Computed values

ordered InGaSe2.5Te0.5 [Cm], 2D sheet, 1-layer by HSE06+D3(BJ) → theoretical band gap 1.21 eV
VFe4AlSi2 [R-3m], (11-20) face, 5.9 Å thick by GGA-PBEsol → theoretical band gap 0.00 eV
MoRuGe, (11-20) surface slab, approximately 8 Å thick, indexed in the unit cell of the ordered structure by HSEsol → theoretical band gap 0.00 eV
La2Hf2O5Se2 [I4/mmm] by HSE → theoretical band gap 2.76 eV
Fr2KAlCl6 [Fm-3m], (110) surface, 11.2 Å film by HSE → theoretical band gap 5.14 eV
Ag4Cu3 [C2/m] by HSE → theoretical band gap 0.00 eV
Fe3GaAl [R-3m], (10-11) face, 8.3 Å thick by GGA-PBEsol → theoretical band gap 0.00 eV
Mg2Ga [P63/mmc], (0001) face, 7.2 Å thick by HSE → theoretical band gap 0.00 eV
Pb2CdSTe2 [P-3m1] by DFT-LDA → theoretical band gap 0.15 eV
ordered Rb2AgP0.5As0.5 [Amm2] by GGA-PBEsol → theoretical band gap 1.10 eV
Pd3AuZn4 [P4/mmm], (110) surface, 4.1 Å film by HSE → theoretical band gap 0.00 eV
Hf2VS4Se2 [C2/m], sheet, 1 layer by r2SCAN+rVV10 → theoretical band gap 0.00 eV
Ti5Ni3 [P4/mmm], (110) face, 8.4 Å thick by GGA-PBEsol → theoretical band gap 0.00 eV
Rb2KRhF6 [Fm-3m], (110) face, 12.6 Å thick by HSE → theoretical band gap 4.34 eV
Ta3WMo [C2/m], (010) surface, 4.5 Å film by HSE → theoretical band gap 0.00 eV
Sb2SeTe2 [P-1], 2D sheet, layer count 2 by r2SCAN+D3(BJ) → theoretical band gap 0.59 eV; vs experiment: bulk Sb2SeTe2 (alloy, R-3m): band gap 0.42 eV (98 K, FTIR)